DFT results

CrPtTe₄ (chromium platinum telluride) (P2/m) by rev-vdW-DF2 => volume 25 Å³ per atom
CaGa₂P₂ (calcium gallium phosphide) (P6₃/mmc), at 2 GPa by LDA => volume 20 Å³ per atom
WP₂ (tungsten phosphide) (Cmc2₁), -1% biaxial strain in the (100) plane by CHGNet 0.3.0 (machine-learned potential) => volume 15 Å³ per atom [measured: unstrained WP2 (Cmc21): volume 14.64 Å³/atom (diffraction)]
rock-salt NTi (Fm3̄m) by PBEsol => volume 9 Å³ per atom [measured: volume 9.51 Å³/atom (diffraction)]
SrPbHf₂O₆ (strontium lead hafnium oxide) (Pmm2) by PBE => volume 14 Å³ per atom
AlB₃Sb₄ (P4̄3m) by r²SCAN => volume 21 Å³ per atom
AsBi₃Ca₂Mg₄ (P3m1) by r²SCAN => volume 28 Å³ per atom
Sc₂AlN₃ (scandium aluminum nitride) (P3̄m1) by SevenNet-0 (machine-learned potential) => volume 10 Å³ per atom
Mn3S2Se (I-4m2) by PET-OMat-S (machine-learned potential) (remark: not the ground state) => volume 24 Å³ per atom
Al₂BN₄Y (Cm), at 6 GPa by r²SCAN => volume 10 Å³ per atom
ScInN2 (R-3m), +1% biaxial strain in the (10-10) plane by PBE => volume 13 Å³ per atom
C₃Hf₅N₃Nb (P3m1), -0.5% biaxial strain in the (0001) plane by CHGNet 0.3.0 (machine-learned potential) => volume 12 Å³ per atom
Hf₃TiN₄ (hafnium titanium nitride) (Pm3̄m), +2.4% uniaxial strain along [111] by CHGNet 0.3.0 (machine-learned potential) => volume 11 Å³ per atom
γ-Ge₃N₄ by PBEsol => volume 10 Å³ per atom
MoSSe (P6̄m2) by rev-vdW-DF2 => volume 19 Å³ per atom
Ti₃NbO₈ (titanium niobium oxide) (P2/m), +3% biaxial strain in the (100) plane by rVV10 => volume 11 Å³ per atom
ZrTiO₄ (zirconium titanium oxide) (Pmn2₁), +1% biaxial strain in the (001) plane by PBEsol => volume 19 Å³ per atom
CsCl-type RuSi (Pm-3m), -3% uniaxial strain along [001] by PBEsol => volume 12 Å³ per atom
CaBi₂SnO₆ (calcium bismuth tin oxide) (R3̄) by PBE+D3(BJ) => volume 15 Å³ per atom
δ-NW, +1.5% uniaxial strain along [11-20] by r²SCAN => volume 10 Å³ per atom [measured: unstrained NW (P-6m2): volume 10.23 Å³/atom (diffraction)]
LiZnSb (lithium zinc antimonide) (P4/nmm), +1.5% biaxial strain in the (100) plane by MACE-MPA-0 (machine-learned potential) => volume 21 Å³ per atom
TaNbN₂ (tantalum niobium nitride) (P4/mmm) by PBE => volume 11 Å³ per atom
ZrTi₃O₈ (zirconium titanium oxide) (Cm), +0.8% biaxial strain in the (100) plane by GFN1-xTB (tight binding) => volume 11 Å³ per atom
HfO₈Si₂Zr (I4̄m2) by SevenNet-0 (machine-learned potential) => volume 11 Å³ per atom